formula  symmetry  functional  average volume per atom [Å3/atom]  experimental value
L21 TiNi2Ga  -  MS-B86bl  12  volume = 12.71 Å³/atom (diffraction)
TaZr2Mo5  I4/mmm  rMS-RPBEl  17  -
Li2H6PtO6  No. 147  SCAN+rVV10  7  -
W3S5Se  No. 156  r2SCAN+D3(BJ)  18  -